Calculations on rhombohedral VZrC2 in R-3m with PBE yield a ΔHf of -0.6 eV per atom.
Calculations on SnSSe in Imm2 with PBE+D3(BJ) yield a ΔHf of -0.2 eV per atom.
Calculations on rhombohedral Sn2NaAs2 in R-3m with PW91 yield an average volume per atom of 27 Å3/atom. Experimentally, Sn2NaAs2 (R-3m) has a volume of 25.55 Å³/atom (diffraction).
Calculations on rhombohedral magnesium metasilicate (MgSiO3) in R3c (-2.4% uniaxial strain parallel to [1-100]) with PBE+D3(BJ) yield an average volume per atom of 8 Å3/atom. When unstrained MgSiO3 (Pbca) is measured, the volume is 10.41 Å³/atom (diffraction).
Calculations on CdI2-type silicon(IV) sulfide with GW (G0W0@PBE) yield a calculated Eg of 2.4 eV.
Calculations on tetragonal SnHfPb2O6 in P4/mmm with r²SCAN+rVV10 (remark: doubtful) yield a harmonic mean of the directional hole effective masses of 1.621 m₀.
Calculations on hexagonal InCaAs in P63/mmc with MACE-MPA-0 (machine-learned potential) (remark: without LO-TO splitting) yield an ω_max(Γ) of 194 cm-1.
With PBEsol, we obtain for Sr2ScNbO6 in P4/mmm an electron effective mass of 0.42 m₀.
Calculations on WC in R3m (-2.4% biaxial strain in the (0001) plane) with vdW-DF-C09 yield an average volume per atom of 10 Å3/atom. In the lab, unstrained WC (P-6m2) shows a volume of 10.38 Å³/atom (300 K, diffraction).
With PET-MAD-S 1.6 (machine-learned potential), we obtain for rhombohedral ordered Sn0.3Ge0.1Si0.6 in R3m an average volume per atom of 25 Å3/atom.
With Stillinger-Weber (force field), we obtain for Cd4SSeTe2 in Pm (at 2 GPa) an average volume per atom of 29 Å3/atom.
With SevenNet-l3i5 (machine-learned potential), we obtain for monoclinic Zn2CdMgO4 in Pm (biaxial ε∥ = -1.6%, (001) plane) an average volume per atom of 13 Å3/atom.
Calculations on LiNiH2 in P4/mmm (at 10 GPa) with r2SCAN yield a unit cell dimension a of 3.138 Å, a c-axis length of 2.594 Å, a density of 4.398 g/cm3, an average nearest-neighbor distance of 1.686 Å and an avg. NN distance at the Ni site (4 neighbors) of 1.569 Å.
With LDA (VWN), we obtain for molybdenum (Mo) a DOS within ~0.2 eV of EF of 0.631 states/eV per atom and an average Fermi velocity of 7.953 10⁵ m/s.
Calculations on orthorhombic PtFeB in Ima2 with MACE-MPA-0 (machine-learned potential) (remark: without LO-TO splitting) yield an ω_max(Γ) of 433 cm-1.
With LDA, we obtain for trigonal ordered In0.5Ga0.5As in P3m1 a ΔHf of -0.2 eV per atom.
With r²SCANh, we obtain for tetragonal ordered Ge0.9Si0.1 in I-4m2 (remark: doubtful: the step to a band edge, which was taken from another method's bands, may not hold here) a calculated min. direct gap of 1.002 eV.
With LDA, we obtain for 3C-carborundum an energy relative to the R3m phase of 0.61 meV atom⁻¹.
With PBEsol, we obtain for tetragonal Ni3CoFe4 in P4mm (biaxial ε∥ = +2.4%, (100) plane) a DOS within ~0.2 eV of EF of 1.012 states/eV per atom, a DOS spin polarization near EF of -50.09 %, a largest atomic spin magnetic moment of 2.539 μB, an energy relative to the unstrained structure of 15.06 meV atom⁻¹ and an average in-plane normal stress (+ tensile, − compressive) of 9.430 GPa.
Calculations on tetragonal Zr2CaSrO6 in P4/mmm with PW91 yield a ΔHf of -3.4 eV per atom.
With PBEsol, we obtain for monoclinic Fe4SrRbAs4 in C2/m (at the lattice parameters of KSrFe4As4) (remark: doubtful) a total magnetic moment per atom of 0.1 Bohr magnetons per atom.
With PET-OMat-S+D3(BJ) (machine-learned potential), we obtain for B2Al3As4Sb in Cm a lowest zone-center optical phonon frequency (negative if imaginary) of 31.94 cm-1.
Calculations on hcp Ru in P63/mmc (-1.2% biaxial strain in the (11-20) plane) with WC yield a lowest zone-center optical phonon frequency (negative if imaginary) of 211.8 cm-1.
With PBEsol, we obtain for hexagonal MoNbN2 in P-6m2 (under 5 GPa pressure) an average volume per atom of 10 Å3/atom.